Compound  Space group  Functional  Cell volume per atom [Å³ per atom]  observed
Na₂ScNpS₄  No. 10  r²SCAN  22  -
Y₄Rh₉Ge₅  No. 166  r²SCAN  17  -
CaRhIrGa₂  No. 119  r²SCAN  18  -
ZnSnBi2  I-42d  r2SCAN+rVV10  34  -
MnIr2Zn  Fm-3m  r²SCAN  14  -
MgCoSn₃  No. 12  r²SCAN  22  -
B2 ZrIr  -  r²SCAN  18  volume 18.26 Å³/atom (diffraction)
Sc₆Si₂Te₃Se  No. 12  r²SCAN  23  -
Tl₂HgPuS₄  No. 10  r2SCAN+rVV10  25  -
Fr₃UBr₆  No. 14  r2SCAN+U  48  -
Mg₂Pd₃O₈  No. 12  r²SCAN  11  -
Cs₂AgPuBr₆  No. 225  r2SCAN+rVV10  36  -
AuSb  P63/mmc  r²SCAN  24  -
Ti₂RuIr  No. 225  r²SCAN  15  -
Ba₄SrAg  No. 11  r²SCAN  55  -
ZrIn₃  No. 139  r²SCAN  22  -